DFT results

## MgBa2B2O6 [C2/m], on the lattice of Sr2MgB2O6
PBEsol+D3(BJ) results
computed lowest direct bandgap: 5.237 eV

## GaNiPdTi [F-43m], on the lattice of TiPdNiAl
MACE-MPA-0 (machine-learned potential) results
minimum optical phonon frequency ω_min at the Γ point (imaginary modes negative): 109.4 cm^-1

## RuCrTa2N2 [P4mm]
DFT-PBEsol results
atomic volume: 11.3 Å³/atom

## NaInF2Cl2 [P4/mmm]
RS-DDH results
computed lowest direct bandgap: 6.701 eV
optical transition energy (median): 13.22 eV

## PbV2O6 (lead metavanadate) [P-31m]
DFT-PBEsol results
compression modulus: 105 GPa
experiment: PbV2O6 (Pnma): bulk modulus 86.1 GPa (synchrotron powder X-ray diffraction under pressure in neon)

## HfSeH2 [Pmn21], -2% uniaxial strain along [100]
DFT-PBEsol results
density of states within about 0.2 eV of the Fermi energy: 0.012 states/eV per atom
E_strained − E_unstrained: 3.291 meV atom⁻¹
tension-positive uniaxial stress: -4.622 GPa

## Sc3LaS4 [Pm-3m], -1.5% biaxial strain in the (001) plane
SCAN+rVV10 results
density of states within about 0.2 eV of the Fermi energy: 0.528 states/eV per atom
E_strained − E_unstrained: 8.630 meV atom⁻¹
⟨σ∥⟩ (tension positive): -4.407 GPa

## La5YAu4Cd2 [I4mm]
r²SCAN+SOC results
formation energy: -0.71 eV atom⁻¹